First-principles data

* monoclinic Cu₂SiS₃: HSE06 hybrid DFT calculated E_gap 2.52 eV [measured: band gap = 2.56 eV (powder)]